crystal & space group & method & room-temperature resistivity [μΩ·cm] & expt. \\
\hline
hexagonal WC & P-6m2 & r2SCAN meta-GGA & 13.0 & resistivity 19.2 μΩ cm (printed as conductivity) \\
Ti3AlC4 & Pm-3m & r2SCAN meta-GGA & 17.0 & - \\
Nb2MoSn & P4_2/mmc & r2SCAN meta-GGA & 100.0 & - \\
rock-salt ScAs & - & r2SCAN meta-GGA & 18.0 & resistivity 219 μΩ cm (powder, 300 K, four-lead) \\
GdOs2B2 & Fddd & DFT (PBEsol) & 60.0 & - \\
Au5Sn & R32 & PBEsol + SOC & 16.0 & - \\
Li8Pb3 & R-3m & r2SCAN meta-GGA & 22.0 & - \\
LuAgSn & P-62m & r2SCAN meta-GGA & 46.0 & - \\
MoN & P6_3/mmc & r2SCAN meta-GGA & 19.0 & - \\
HoZn2 & Imma & r2SCAN meta-GGA & 31.0 & - \\
In2Te & P-3m1 & PBEsol + SOC & 27.0 & - \\
Cu3Au-type MnPt3 & - & DFT (PBEsol) & 7.7 & - \\
CaCoIrSi2 & I-4m2 & r2SCAN meta-GGA & 12.0 & - \\
CrAu4 & I4/m & DFT (PBEsol) & 8.0 & - \\
SmNi4Si & Cmmm & r2SCAN meta-GGA & 17.0 & - \\
Hf & P6/mmm & PBEsol + SOC & 37.0 & Hf (hcp, P63/mmc): resistivity 32 μΩ cm \\